According to PET-OMAD-S (machine-learned potential), PtLaSb [F-43m] has a G_Hill of 27.97 GPa, a polycrystalline Young's modulus (Hill) of 76.63 GPa, an elastic stiffness coefficient c11 of 160.2 GPa, an elastic stiffness coefficient c12 of 67.02 GPa, an elastic stiffness coefficient c44 of 19.63 GPa and a Hill-averaged Poisson ratio of 0.370.
According to r²SCAN+SOC, La2PtNiZn4 [Amm2] has a N(E) within ~0.2 eV of E_F of 0.438 states/eV per atom.
At the LDA level, Pt3Mn [Pm-3m] (cell parameters taken from MnFe3) (remark: without LO-TO splitting) shows a highest-frequency Γ mode without LO–TO splitting of 433 1/cm.
According to r²SCAN, Cd3Ba2Ge [R-3m] has a N(E) within ~0.2 eV of E_F of 0.644 states/eV per atom, a G_Hill of 18.84 GPa, a polycrystalline Young's modulus (Hill) of 48.60 GPa, an elastic stiffness coefficient c11 of 66.84 GPa, an elastic stiffness coefficient c12 of 28.17 GPa and an elastic stiffness coefficient c13 of 26.24 GPa.
At the rev-vdW-DF2 level, SnCuRhMg [F-43m] shows a volume of 15.9 Å³ per atom.
According to PBEsol, CdLa2Ba [P4mm] has a basal-plane ρλ of 12.72 10⁻¹⁶ Ω m², a ρλ figure of merit for c-axis transport of 18.25 10⁻¹⁶ Ω m², a Hill-averaged Poisson ratio of 0.249, a polycrystalline longitudinal sound velocity of 2.642 km/s, a speed of sound (shear waves, polycrystal) of 1.527 km/s and an elastic Debye temperature θ_D of 153.7 K.
According to HSE06, LaSF [P-6m2] has a calculated electronic band gap of 2.57 eV. In experiments on LaSF (P4/nmm), the band gap is 2.8 eV (optical absorption edge).
According to r²SCAN, Ge4S2SeTe [P4mm] has a heat of formation of -0.09 eV atom⁻¹.